Pb3Ge5 [Pm] was studied in rev-vdW-DF2, where its calculated band gap equals 0.0 eV. Within TPSS, Co1 O2 Zn1 [P3m1] (+1.5% biaxial strain parallel to (0001)) (remark: not the ground state) is found to have a total magnetic moment per atom of 0.8 Bohr magnetons per atom. Within HSEsol, Sc2InAlN4 [Cmmm] is found to have a calculated band gap of 2.0 eV. Within PBEsol, CdZnGa4O8 [F-43m] is found to have a Voigt–Reuss–Hill shear modulus of 64.49 GPa, an E_VRH of 172.6 GPa, an elastic tensor component C11 of 229.7 GPa, an elastic tensor component C12 of 152.2 GPa and an elastic tensor component C44 of 90.67 GPa. Within PBE+D3(BJ), Mo2 S2 Se1 Te1 [P3m1] (+2% [11-20] uniaxial strain, lateral dimensions fixed) is found to have a calculated lowest direct bandgap of 0.381 eV. Within PET-OMAD-S (machine-learned potential), ordered Cd0.5Zn0.5Te [P3m1] (-1.5% biaxial strain parallel to (0001)) is found to have a lowest q = 0 optical phonon frequency ν_opt (minus sign if imaginary) of 33.37 cm^-1. Within GFN1-xTB (tight binding), ordered Sn0.2Si0.8C [I-4] (remark: doubtful) is found to have an effective mass of electrons of 0.44 m0. Within r²SCAN, Co6 Ta1 V1 [P-6m2] (at 12 gigapascals) is found to have a change in cell volume of -3.982 %. Within MACE-MPA-0 (machine-learned potential), Ag4 Ca1 Sb2 [R-3m] is found to have an E_form of -0.3 eV/atom. Within MACE-MPA-0 (machine-learned potential), Fe [I4/mmm] (remark: doubtful) is found to have a cell volume per atom of 10 A^3/atom. Experiment gives Fe (Im-3m) a volume of 11.73 Å³/atom (diffraction). TiTaVSi6 [P2] (+2% biaxial strain in the (100) plane) was studied in PET-MAD-S 1.6 (machine-learned potential), where its energy relative to the unstrained structure equals 13.05 meV per atom and its ⟨σ_∥⟩ (tension positive) equals 7.411 GPa. N3 Sc2 Y1 [P-3m1] was studied in PBEsol, where its lowest q = 0 optical phonon frequency ν_opt (minus sign if imaginary) equals 152.5 cm^-1.